First-principles data

formula	space group	system	method	remark	result	observed
HfGeSi2O8	Pmm2, #25	in the unit cell of HfGeTi2O8	PBE	-	calculated band gap 1.9 eV	-
Li2CO3	P63/mcm	-	AM05	-	calculated smallest direct gap 4.066 eV	Li2CO3 (C2/c): optical gap 7.5 eV (roughly, between 7.1 and 7.6 eV by the onset's assumed shape, at 295 K, by reflection electron energy loss spectroscopy)
GdMn2Sb2	P-3m1, #164	-	MACE-MPA-0 (machine-learned potential)	-	lowest optical phonon at the zone centre (negative if imaginary) 67.07 cm⁻¹	-
CoIrAl2	Fm-3m, #225	in the unit cell of LiIrAl2	PW91	-	magnetic moment 0.1 μB per atom	-
W2MoCrN4	P-3m1, #164	-	PBEsol	doubtful	formation energy -0.6 eV per atom	-
TiNbCuAl5	P4/mmm, #123	biaxially strained by +2% in the (001) plane	PBEsol	-	volume 16 Å³ per atom	-
AlBAs2	R3m, #160	-	PBE	-	density 4.177 g/cm³; mean distance to the nearest neighbour 2.196 Å; lattice constant a 3.715 Å; lattice constant c 18.72 Å; mean distance from the As site to its first shell of neighbours 2.260 Å	-
CrMo2N3	P-3m1, #164	-	MACE-MPA-0 (machine-learned potential)	-	shear modulus (Hill average) 191.4 GPa; Young's modulus (Hill average) 497.2 GPa; elastic constant C11 635.6 GPa; elastic constant C12 277.0 GPa; elastic constant C13 282.2 GPa; elastic constant C33 765.3 GPa	-
antifluorite dilithium sulfide	Fm-3m, #225	-	PBEsol	-	electron effective mass 0.40 electron masses	-
GaAl2BAs4	Cm, #8	P = 1 GPa	PET-MAD-S 1.6 (machine-learned potential)	-	volume 21 Å³ per atom	-
Hf4TiC2N3	R3m, #160	-	r²SCAN	-	lattice constant a 3.209 Å; lattice constant c 38.94 Å; density 11.88 g/cm³; mean distance to the nearest neighbour 2.240 Å; shortest distance from Ti to its first shell of neighbours 2.190 Å; longest distance from Ti to its first shell of neighbours 2.219 Å	-
ZrCl4 (zirconium chloride)	P2/c, #13	-	optB88-vdW	-	calculated smallest direct gap 3.563 eV	-
CuAu-ordered Ga2PAs	P-4m2	-	PBE+SOC	-	calculated band gap 0.8 eV	GaP0.5As0.5 (alloy, F-43m): band gap 2.05 eV
KI (potassium iodide)	Pm-3m, #221	biaxially strained by +0.8% in the (110) plane	LDA	-	electron effective mass 0.27 electron masses	unstrained KI (phase not stated): electron mass 0.536 m_e (polaron mass, at 5 K or lower, cyclotron resonance)
SrMg2Bi2	P-3m1, #164	-	HSE06	-	calculated band gap 1.0 eV	-
PbSrFeBiO6	F-43m	-	PBEsol	not the ground state; doubtful	density of states within about 0.2 eV of the Fermi level 0.208 states/eV per atom; spin polarisation near the Fermi level -82.03 %	-
ScB3N4	Amm2, #38	-	rVV10	-	formation energy -0.6 eV per atom	-
Ba2FeMoSe6	I4/m, #87	-	r2SCAN+rVV10	-	magnetic moment 0.6 μB per atom	-
ordered ZnS0.5Se0.5	P-4m2, #115	-	PBE+D3(BJ)	-	volume 21 Å³ per atom	-
hexagonal-diamond germanium	-	+3% shear, axes [1-100] and [0001]	PBE	-	mean distance to the nearest neighbour 2.486 Å; shortest distance from Ge to its first shell of neighbours 2.483 Å; longest distance from Ge to its first shell of neighbours 2.508 Å	-
AuS2	Fmmm, #69	-	rev-vdW-DF2	-	density of states within about 0.2 eV of the Fermi level 1.022 states/eV per atom; mean Fermi velocity 2.970 10⁵ m/s	-
cubic cesium cadmium trichloride	Pm-3m, #221	-	PBEsol	-	static dielectric constant 12	-
Fe3PtNi3	R3m, #160	biaxially strained by +2.4% in the (0001) plane	r²SCAN	-	density of states within about 0.2 eV of the Fermi level 0.863 states/eV per atom; spin polarisation near the Fermi level -65.63 %; largest spin moment on one atom 3.095 μB	-
Sr3HfSnO7	I4mm, #107	-	WC	-	calculated band gap 3.0 eV	-